AgGa7 (Fm-3m, cubic) by r2SCAN → volume 17.6 Å³/atom
BeMg3Se2Te2 (Pmm2) by HSE06 → calculated band gap 2.88 eV
Ba3CoO6 (C2/m, monoclinic), cell parameters taken from Ba3IrO6 by r2SCAN → magnetic moment 0.30 μB/atom
NaKS (F-43m, cubic) by PBEsol → static dielectric constant 7.2
tetragonal YNbO4 (I41/a) by LAK (remark: doubtful: it includes the strain energy of another functional's geometry) → formation energy -3.59 eV/atom
HfPdCuSi2 (I-4m2, tetragonal) by r2SCAN → density 9.086 g/cm³, mean distance to the nearest neighbour 2.442 Å, lattice constant a 3.778 Å, lattice constant c 10.36 Å, mean distance from the Pd site to its 8 nearest neighbours 2.528 Å
Nb2V3Fe (R-3m, rhombohedral), ε_biax = -3% in the (0001) plane by PBEsol → volume 13.8 Å³/atom
SrWO4 (R-3m, rhombohedral) by PBEsol+U (remark: without LO-TO splitting) → highest zone-center phonon 814 cm-1 [experiment: SrWO4 (I41/a): highest zone-centre phonon 921 cm⁻¹ (room-temperature Raman scattering)]
Ir3Si2 (P-3m1) by PBEsol → bulk modulus 267 GPa
Rh6ZnGaSn4 (P6/mmm) by HSE06 → elastic constant C33 297.4 GPa, elastic constant C44 69.30 GPa, Poisson's ratio (Hill average) 0.310, longitudinal speed of sound in a polycrystal 5.050 km/s, transverse speed of sound in a polycrystal 2.648 km/s, elastic Debye temperature 332.6 K
BaCaMgTe3 (Cmcm, orthorhombic) by vdW-DF3-opt2 → volume 33.7 Å³/atom
Zr2TiNb6 (Fmmm) by vdW-DF3-opt2 → volume 18.6 Å³/atom
chalcopyrite CuGaSe2 (I-42d), -0.8% uniaxial strain along [100] by r²SCAN+D3(BJ)-ATM → energy relative to the unstrained cell 0.238 meV/atom, uniaxial stress, positive in tension -0.439 GPa
Gd3CoSn (Pm-3m, cubic) by mBEEF → volume 26.6 Å³/atom
ZnCd4S2Te3 (R3m, rhombohedral) by r2SCAN → density 5.369 g/cm³, mean distance to the nearest neighbour 2.598 Å, lattice constant a 4.377 Å, lattice constant c 53.79 Å, mean distance from the Zn site to its 4 nearest neighbours 2.586 Å
RbKCd2P2 (P-3m1, trigonal) by PBEsol+D3(BJ) → calculated smallest direct gap 0.218 eV
CaSnF6 (Fm-3m, cubic) by r²SCAN0 → calculated band gap 9.45 eV
Hf4AuC2P (P-6m2) by OFR2 → formation energy -1.03 eV/atom
ScTaO2 (R3m, rhombohedral), cell parameters taken from ScTaN2 by HSE06 → density of states within about 0.2 eV of the Fermi level 0.282 states/eV per atom, mean Fermi velocity 3.445 10⁵ m/s
In2CuAg (Pm) by HISS (remark: doubtful) → mean Fermi velocity 10.50 10⁵ m/s
Hf3Ti2In (Cmmm, orthorhombic), under 3 GPa by MS-PBEl → density of states within about 0.2 eV of the Fermi level 1.229 states/eV per atom
CaScAu2Ga2 (P-3m1, trigonal) by HSE06 (remark: without LO-TO splitting) → highest zone-center phonon 226 cm-1
rhombohedral Bi (R-3m, rhombohedral) by HSE06 → calculated band gap 0.00 eV [experiment: smallest direct gap 0.01 eV (semimetal, gap at L point, approximate)]
K2MgH3F (Immm, orthorhombic), ε_biax = -1% in the (001) plane by HSE06 → calculated smallest direct gap 5.061 eV
Na3LiSr2O4 (Cm, monoclinic), +2% (100) biaxial strain, out-of-plane dimension fixed by r2SCAN → mean distance to the nearest neighbour 2.284 Å, shortest distance from O to its first shell of neighbours 1.978 Å, longest distance from O to its first shell of neighbours 2.668 Å
BeZn3S4 (P-4m2) by WC → electron effective mass 0.22 m_e
AgMg2GaTe4 (I-42m) by PBEsol → bulk modulus 42 GPa
NaIrTe2 (P-3m1, trigonal) by PBEsol → electron effective mass 0.22 m_e
InAlAsBi (Pmmn) by HSEsol (remark: doubtful: the cells may differ in a second way, such as a distortion that only some of them made, so their differences needn't come from the stated change) → density of states within about 0.2 eV of the Fermi level 0.272 states/eV per atom
B2 PdAl by r2SCAN → density of states within about 0.4 eV of the Fermi level 0.292 states/eV per atom
Ni2CuIn (P4/mmm) by r2SCAN (remark: without LO-TO splitting) → highest zone-center phonon 247 cm-1
CrGe2 (P6222) by TASK → hole mass (harmonic mean over directions) 1.337 m_e